DFT results

Calculations on Sc3C4 (P4/mnc) with r2SCAN yield a 298 K rms displacement ⟨u_c²⟩^(1/2) of scandium atoms of 0.065 Å, a 298 K rms displacement ⟨u_⊥c²⟩^(1/2) of scandium atoms of 0.064 Å, a 298 K rms displacement ⟨u_c²⟩^(1/2) of carbon atoms of 0.080 Å and a 298 K rms displacement ⟨u_⊥c²⟩^(1/2) of carbon atoms of 0.073 Å.

Calculations on SrPS4 (P-1) (at 300 K) with r2SCAN+rVV10 yield a lattice thermal conductivity (kL) of 1.0 W/m·K, a lattice thermal conductivity κ_pure of isotopically pure material of 1.0 W/m·K, a κ_lat (grain size 100 nm) of 0.86 W/m·K, a lattice component of thermal diffusivity of 0.71 mm²/s, a volumetric specific heat at constant volume of 1.44 MJ/(m³ K) and a heat-capacity-weighted phonon–phonon linewidth in per cent of frequency of 4.5.

When Cu2HgSnSe4 (I-42m) is measured, the volume is 24.25 Å³/atom (diffraction). Calculations on Cu2HgSnSe4 (Pmn21) with r2SCAN+rVV10 yield a mean atomic volume of 24.3 Å3/atom.

With r2SCAN, we obtain for hexagonal In6Ca2BaO12 (P-6, hexagonal) (remark: signs depend on the cell's orientation) a piezoelectric coefficient d11 of -0.5 pC/N and a piezoelectric coefficient d22 of 2.0 pC/N.

Calculations on trigonal Be2NaRb3F8 (P-3m1, trigonal) with r2SCAN yield an ion-clamped dielectric constant of 1.96, an index of refraction of 1.40, an optical anisotropy Δn of 0.002, a R (below Eg) of 0.028, a clamped-ion polarisability of 12.2 Å³ per formula unit and a maximum polar-mode LO frequency ωLO of 952 cm⁻¹.

With HSE06+SOC, we obtain for hole carriers in rhombohedral ZrLi2TeO6 (R3, rhombohedral) a thermopower at 900 K for a doping level of 1e+18 cm⁻³ of 894 uV/K, a thermopower at 900 K for a doping level of 1e+19 cm⁻³ of 696 uV/K, a thermopower at 900 K for a doping level of 1e+20 cm⁻³ of 498 uV/K and a thermopower at 900 K for a doping level of 1e+21 cm⁻³ of 301 uV/K.

With r2SCAN+U, we obtain for Ag3NiF7 (C2/m) a heat of formation of -1.52 eV per atom.

With HSE06+SOC, we obtain for n-type carriers in hexagonal ordered W0.5Mo0.5Se2 (P-6m2, hexagonal) a thermopower at 600 K for a doping level of 1e+18 cm⁻³ of -648 uV/K, a thermopower at 600 K for a doping level of 1e+19 cm⁻³ of -450 uV/K, a thermopower at 600 K for a doping level of 1e+20 cm⁻³ of -264 uV/K and a thermopower at 600 K for a doping level of 1e+21 cm⁻³ of -115 uV/K.

Calculations on rhombohedral Sr7SnB6O18 (R-3, rhombohedral) with r2SCAN yield a maximum polar-mode LO frequency ωLO of 1375 cm⁻¹.

Calculations on electrons in Ba2ZnF6 (Cmce) with HSE06+SOC yield a max. power factor/τ (T = 300 K) of 3.2 ×10¹⁰ W/(m K² s), a max. power factor/τ (T = 600 K) of 8.6 ×10¹⁰ W/(m K² s) and a max. power factor/τ (T = 900 K) of 15 ×10¹⁰ W/(m K² s).

Calculations on NH4MnAs3S6 (R3) with r2SCAN yield a nitrogen phonon band centre of 576 cm⁻¹, a hydrogen phonon band centre of 1687 cm⁻¹, a manganese phonon band centre of 134 cm⁻¹, an arsenic phonon band centre of 167 cm⁻¹ and a sulfur phonon band centre of 221 cm⁻¹.

With r2SCAN+rVV10 and r2SCAN, we obtain for Ba4Si2Te5Se3 (P1) (remark: signs depend on the cell's orientation) an e11 of -0.03 C m⁻², an e12 of 0.01 C m⁻², an e13 of 0.05 C m⁻², an e14 of -0.01 C m⁻², an e15 of -0.01 C m⁻² and an e16 of 0.04 C m⁻².

With r2SCAN, we obtain for orthorhombic La2SrO4 (Pnma, orthorhombic) (at 300 K) a cubic-to-harmonic force ratio in percent at classical thermal displacements of 15, a percentage share of four-phonon interactions in the scattering of heat-conducting phonons of 13 and a wave-like tunneling share of κL in percent of 31.

With r2SCAN, we obtain for monoclinic Lu(CH3ON)2(HCO2)3 (C2, monoclinic) a strongest IR peak position of 1708 cm⁻¹, an intensity of the strongest infrared line of 1697 km/mol, an IR intensity summed over all modes of 13887 km/mol and a maximum polar-mode LO frequency ωLO of 3555 cm⁻¹.

Calculations on Mg2Mn3O8 (C2/m) with r2SCAN+U yield a high-frequency edge of the phonon DOS of 746 cm⁻¹, a zone-center wavenumber νLO of the highest longitudinal mode of 734 cm⁻¹, a ⟨ωph⟩ of 426 cm⁻¹, a Debye temperature from the mean phonon frequency of 817 K, a widest gap in the phonon density of states of 0 cm⁻¹ and a vibrational energy at 0 K of 79.2 meV atom⁻¹.

With r2SCAN+SOC, we obtain for n-type carriers in orthorhombic SrLiAs (Pnma, orthorhombic) a thermopower at 600 K for a doping level of 1e+18 cm⁻³ of -589 uV/K, a thermopower at 600 K for a doping level of 1e+19 cm⁻³ of -393 uV/K, a thermopower at 600 K for a doping level of 1e+20 cm⁻³ of -218 uV/K and a thermopower at 600 K for a doping level of 1e+21 cm⁻³ of -91 uV/K.

Calculations on monoclinic MnNiY2O6 (C2/m, monoclinic) with r2SCAN+U (remark: has imaginary modes) yield a most negative vibrational frequency of the lattice of -140 cm⁻¹, a high-frequency edge of the phonon DOS of 718 cm⁻¹ and a zone-center wavenumber νLO of the highest longitudinal mode of 717 cm⁻¹.

Calculations on n-type carriers in monoclinic AgInS2O8 (C2/m, monoclinic) with HSE06+SOC yield a thermopower at 600 K for a doping level of 1e+18 cm⁻³ of -494 uV/K, a thermopower at 600 K for a doping level of 1e+19 cm⁻³ of -299 uV/K and a thermopower at 600 K for a doping level of 1e+20 cm⁻³ of -124 uV/K.

Calculations on orthorhombic Fe2Ca2O7 (Imma, orthorhombic) (at 300 K) with r2SCAN+U yield a frequency at 50% cumulative lattice thermal conductivity for 100 nm grains of 102 cm⁻¹ and a frequency at 90% cumulative lattice thermal conductivity for 100 nm grains of 344 cm⁻¹.

Calculations on n-type carriers in cubic HfOSe (P213, cubic) with HSE06+SOC yield a max. power factor/τ (T = 300 K) of 16 ×10¹⁰ W/(m K² s), a max. power factor/τ (T = 600 K) of 37 ×10¹⁰ W/(m K² s) and a max. power factor/τ (T = 900 K) of 51 ×10¹⁰ W/(m K² s).

Calculations on V 2p3/2 core-level photoemission in tetragonal MoVO5 (P4/n, tetragonal) with HSE06 yield a core-electron binding energy (CEBE) measured from the VB top of 513.81 eV.

Calculations on triclinic VSc2FeO6 (P1, triclinic) with r2SCAN+U yield a mean onsite force constant of the iron atoms of 159 N/m, a mean onsite force constant of the scandium atoms of 239 N/m, a mean onsite force constant of the vanadium atoms of 361 N/m and a mean onsite force constant of the oxygen atoms of 193 N/m.

With r2SCAN+rVV10, we obtain for trigonal Bi4GeTe7 (P-3m1, trigonal) (remark: without LO-TO splitting) a maximum zone-center phonon frequency (no LO-TO splitting) of 152 cm⁻¹.

Calculations on monoclinic Al9Fe2 (P21/c, monoclinic) with r2SCAN yield an axial thermal expansivity (1/a)(da/dT) at 300 K of 23.0 ×10⁻⁶ K⁻¹, a linear thermal expansion coefficient αb at 300 K of 5.2 ×10⁻⁶ K⁻¹ and a coefficient of thermal expansion (CTE) in the c direction at 300 K of 18.0 ×10⁻⁶ K⁻¹.

In experiments on CrLaAsO (P4/nmm), the volume is 18.34 Å³/atom (300 K, diffraction). Calculations on tetragonal CrLaAsO (P4/nmm, tetragonal) with r2SCAN yield a mean atomic volume of 18.9 Å3/atom.

Calculations on Ba3(BO3)As (P63/mmc) with r2SCAN+SOC yield an intrinsic conductivity normalised by the relaxation time τ at 900 K of 0.00021 ×10¹⁸ per Ω m s.

Calculations on double perovskite TiCoLa2O6 (at 300 K) with r2SCAN+U yield a cubic-to-harmonic force ratio in percent at classical thermal displacements of 14, a percentage share of four-phonon interactions in the scattering of heat-conducting phonons of 5 and a wave-like tunneling share of κL in percent of 12.

Calculations on SnZr2C MAX phase with PBEsol+SOC yield an electron-phonon resistivity at 300 K of 18.0 uOhm cm.

With r2SCAN, we obtain for C24H20BNa (I-42m) a n (E ⊥ c) of 1.693 and a n (E ∥ c) of 1.627.

Calculations on hole carriers in tetragonal ordered SrSe0.5S0.5 (P4/mmm, tetragonal) with HSE06+SOC yield a max. power factor/τ (T = 300 K) of 6.3 ×10¹⁰ W/(m K² s), a max. power factor/τ (T = 600 K) of 21 ×10¹⁰ W/(m K² s) and a max. power factor/τ (T = 900 K) of 43 ×10¹⁰ W/(m K² s).

Calculations on tetragonal Co2CaSi2 (I4/mmm, tetragonal) with r2SCAN yield a resistivity at 300 K with current parallel to a of 14 uOhm cm and a resistivity parallel to c at 300 K of 8.4 uOhm cm.

With r2SCAN+U, we obtain for triclinic BaFeS2O8 (P-1, triclinic) (remark: without LO-TO splitting) a maximum zone-center phonon frequency (no LO-TO splitting) of 1168 cm⁻¹.